HfCdF6 (space group R-3) by DFT-PBEsol -> E_f -3.25 eV atom⁻¹
Sn3SSe5 (space group Cm) by r2SCAN+D3(BJ) -> E_f -0.46 eV atom⁻¹
Ga3NiSr (space group I4mm) by r2SCAN-L (remark: doubtful: it includes the strain energy of another functional's geometry) -> E_f -0.45 eV atom⁻¹
Ru2B3 (space group P63/mmc) by DFT-HSE06 -> E_f -0.45 eV atom⁻¹
MnCa2O3Br (space group P4/nmm) by DFT (LDA) (remark: not the ground state; doubtful: it includes the strain energy of another functional's geometry) -> E_f -2.65 eV atom⁻¹
FeAl2V (space group Cccm) by DFT-PBEsol -> E_f -0.13 eV atom⁻¹
In4AsSb3 (space group I222) by PET-OMat-S (machine-learned potential) -> E_f 0.00 eV atom⁻¹
Pt14NbTi (space group P-1) by DFT-r2SCAN -> E_f -0.45 eV atom⁻¹
Cu2SrSbF8 (space group P-1) by DFT-PBEsol -> E_f -2.23 eV atom⁻¹
Mg2Sr2SiGe (space group Ima2) by DFT-HSE06 (remark: doubtful: it includes the strain energy of another functional's geometry) -> E_f -0.52 eV atom⁻¹
CdAg3 (space group Cmcm) by DFT-HSE06 (remark: doubtful: it includes the strain energy of another functional's geometry) -> E_f -0.05 eV atom⁻¹
Sn3AlAg6 (space group Cm) by DFT (LDA) (remark: doubtful: it includes the strain energy of another functional's geometry) -> E_f 0.05 eV atom⁻¹
CCl3F3Si (space group C2/m) by r2SCAN+D3(BJ) -> E_f -1.59 eV atom⁻¹
Mg6S3Se2Te (space group R3m) by DFT-r2SCAN -> E_f -1.46 eV atom⁻¹
Pt2Sn2TaTe10 (space group C2/m) by rev-vdW-DF2 -> E_f -0.21 eV atom⁻¹
Sc4SbS3 (space group Pmm2) by r2SCAN+D3(BJ)-ATM -> E_f -1.85 eV atom⁻¹
AlCuOSe (space group P4/nmm) by DFT-r2SCAN (remark: doubtful: it includes the strain energy of another functional's geometry) -> E_f -1.25 eV atom⁻¹
Sn5S2Se2Te (space group C2/m) by DFT-PBEsol -> E_f -0.39 eV atom⁻¹
In3Os (space group P42/mnm) by DFT-PBEsol -> E_f 0.03 eV atom⁻¹
IrAl3O (space group R-3c) by DFT-PBEsol -> E_f -0.96 eV atom⁻¹
Fe3AlSiGe (space group P4/nmm) by DFT-r2SCAN -> E_f -0.08 eV atom⁻¹
Mn2MgC (space group R3m) by DFT-r2SCAN -> E_f -0.04 eV atom⁻¹
LiLaRu2O6 (space group P4/mmm) by DFT-r2SCAN -> E_f -1.85 eV atom⁻¹
Hf3NiP (space group Cmcm) by DFT-HSE06 -> E_f -0.73 eV atom⁻¹
TaHg5 (space group P4/mmm) by DFT-PBEsol -> E_f 0.20 eV atom⁻¹
La4SbP2Te (space group P2/m) by DFT-PBEsol -> E_f -1.54 eV atom⁻¹
UPd2Al3 (space group P6/mmm) by DFT-HSE06 (remark: not the ground state) -> E_f -0.91 eV atom⁻¹
NiSc2Li (space group P4/mmm) by BEEF-vdW -> E_f -0.19 eV atom⁻¹
1T-PdS2 (space group P-3m1) by DFT-r2SCAN (remark: doubtful: it includes the strain energy of another functional's geometry) -> E_f -0.24 eV atom⁻¹; vs experiment: PdS2 (Pbca): formation enthalpy = -81 kJ/mol (298 K, thermochemical tables)
ZrCa2S2Se2 (space group I4/mmm) by DFT-PBEsol -> E_f -1.64 eV atom⁻¹
CrMnIrNi (space group Pmmm) by DFT-r2SCAN (remark: not the ground state; doubtful) -> E_f 0.12 eV atom⁻¹
TiSnSe4 (space group C2/m) by DFT (LDA) (remark: doubtful: it includes the strain energy of another functional's geometry) -> E_f -0.66 eV atom⁻¹